NbAs (I4_1md), +2.4% [001] uniaxial strain / DFT-PBEsol (remark: doubtful: the k-mesh, or the interpolation on it, may be too coarse; without LO-TO splitting) / ω_max(Γ) 271 cm⁻¹ [measured: NbAs (I41md): highest zone-centre phonon = 268 cm⁻¹ (at room temperature, by Raman spectroscopy, on a single crystal)]
NaSb (P4/mmm) / SevenNet-l3i5 (machine-learned potential) (remark: without LO-TO splitting) / ω_max(Γ) 142 cm⁻¹
ZnGa (P4/mmm) / DFT (LDA) (remark: without LO-TO splitting) / ω_max(Γ) 132 cm⁻¹
cubic Rb2Se / DFT-PBE (remark: without LO-TO splitting) / ω_max(Γ) 93 cm⁻¹